| crystal | space group | case | experimental value | functional | remark | result |
|---|---|---|---|---|---|---|
| FeSi-type RuSi | No. 198 | [111] axis strained uniaxially by -3% | - | vdW-DF-cx | - | volume 13.0 Å³ per atom |
| SiSnGe2O8 | Cmmm | - | - | DFT (PBEsol) | - | calculated smallest direct gap 1.759 eV |
| Mo5Ag2 | Fmmm | - | - | PET-OMat-S (machine-learned potential) | without LO-TO splitting | highest zone-center phonon frequency 244 cm⁻¹ |
| ZrTiN2 | R-3m | +2% biaxial strain in the (0001) plane | - | DFT-LDA | - | strain normal to the (0001) plane -1.648 % |
| Ta3WS7Se | No. 156 | - | - | r2SCAN meta-GGA | doubtful | density of states within about 0.4 eV of the Fermi level 0.457 states/eV per atom |
| Hf3ZrCN3 | No. 160 | [0001] axis strained uniaxially by +1% | - | DFT (PBE) | - | density of states within about 0.2 eV of the Fermi level 0.290 states/eV per atom; energy relative to the unstrained cell 1.261 meV/atom; uniaxial stress, positive in tension 3.534 GPa |
| TiSiO4 | No. 3 | - | - | DFT (PBE) | - | lattice constant a 5.925 Å; lattice constant b 5.411 Å; lattice constant c 9.384 Å; density 2.317 g/cm³; mean distance to the nearest neighbour 1.683 Å; β of the conventional cell 90.14 ° |
| tetragonal CsO2 | - | external pressure of 0.5 GPa | CsO2 (I4/mmm) at ambient pressure: volume 24.55 Å³/atom (diffraction) | PET-OMAD-S (machine-learned potential) | - | volume 21.7 Å³ per atom |
| Nb2CrN3 | P-6m2 | - | - | WC | - | density of states within about 0.4 eV of the Fermi level 0.457 states/eV per atom |
| PbSnO2 | - | 2D slab, isotropic in-plane strain of +2% | - | LDA (VWN) | - | calculated smallest direct gap 2.205 eV |
| PtPdGeSi | Pmc21 | +1.6% uniaxial strain along [001] | - | DFT (PBEsol) | - | density of states within about 0.2 eV of the Fermi level 0.244 states/eV per atom; energy relative to the unstrained cell 1.980 meV/atom; uniaxial stress, positive in tension 2.589 GPa |
| CdHgZnS3 | P3m1 | - | - | Stillinger-Weber (force field) | - | elastic constant C44 29.32 GPa; Poisson's ratio (Hill average) 0.311; longitudinal speed of sound in a polycrystal 4.650 km/s; transverse speed of sound in a polycrystal 2.437 km/s; elastic Debye temperature 284.9 K |